compound & symmetry & case & functional & remark & volume [Å³/atom] & experimental value \\
\hline
monoclinic Ir₂CoNi₅Si₈ & Pm, #6 & +3% biaxial strain parallel to (001) & PET-OMat-S (machine-learned potential) & - & 13.1 & - \\
monoclinic GeSiO₄ & P2₁, #4 & external pressure of 12 GPa & DFT-PBEsol & - & 10.7 & - \\
orthorhombic TaMo & Cmmm, #65 & - & MACE-MPA-0 (machine-learned potential) & - & 16.8 & - \\
Mo2C & Pbcn & at 2.5 GPa & DFT (LDA) & - & 11.9 & - \\
α-Ga4GeO8 & C2/m & - & DFT-r2SCAN & - & 10.9 & volume = 10.84 Å³/atom (diffraction) \\
SmHfSi & I4/mmm & - & MACE-MPA-0 (machine-learned potential) & - & 23.1 & - \\
monoclinic Ba₄InNbO₈ & C2/m, #12 & +2% biaxial strain parallel to (100) & DFT-PBE & - & 17.4 & - \\
orthorhombic ZrTaTi₂Si₄ & Pmmm, #47 & external pressure of 8 GPa & PET-OMat-S (machine-learned potential) & - & 15.1 & - \\
trigonal Ge₂SbGaTe₅ & P3m1, #156 & - & rVV10 & - & 30.0 & - \\
zinc-blende CuCl & F-43m & - & SevenNet-0+D3(BJ) (machine-learned potential) & - & 19.0 & volume = 19.90 Å³/atom (diffraction) \\
orthorhombic Ca₂Cr₂O₅ & Pbam, #55 & +2% biaxial strain parallel to (001) & DFT-r2SCAN & not the ground state & 11.9 & - \\
CuTe & Fm-3m & - & DFT-PBE & - & 20.7 & CuTe (Pmmn): volume = 22.45 Å³/atom (diffraction) \\
hexagonal Pd₂BiSb & P6̄m2, #187 & - & SevenNet-0 (machine-learned potential) & - & 22.3 & - \\
rhombohedral SnPbSi₆ & R3m, #160 & - & PET-OMat-S (machine-learned potential) & - & 24.3 & - \\
rhombohedral InAlP₂ & R3m, #160 & under uniaxial strain of +1.2% in the [112̄0] direction & GFN1-xTB (tight binding) & - & 24.0 & - \\
trigonal HgZnSSe & P3m1, #156 & -1% biaxial strain parallel to (112̄0) & DFT-PBEsol & - & 23.6 & - \\
orthorhombic BeHgZn₂Te₄ & Pmm2, #25 & Pmm2 configuration, 29% heteroatomic pairs & DFT-PBE & - & 30.1 & - \\
orthorhombic NaLaZr₂O₆ & Amm2, #38 & - & DFT-PBE & doubtful: the cell isn't fully relaxed & 14.3 & - \\
cubic NiCuAl & F4̄3m, #216 & - & DFT-r2SCAN & - & 14.0 & - \\
rhombohedral MgSnO₃ & R3m, #160 & - & optB88-vdW & - & 13.9 & - \\
cubic BiSb & Fm3̄m, #225 & - & DFT-PBEsol & - & 31.1 & - \\
orthorhombic Ru₃Co₅ & Pmm2, #25 & +1.5% biaxial strain parallel to (010) & MACE-MPA-0 (machine-learned potential) & - & 12.4 & - \\
monoclinic Ni₃Sn₂Sb₂ & Cm, #8 & -0.8% biaxial strain parallel to (001) & PET-OMat-S (machine-learned potential) & - & 18.3 & - \\
tetragonal Pt₂Fe₃ & I4/mmm, #139 & - & DFT-PBE & - & 13.5 & - \\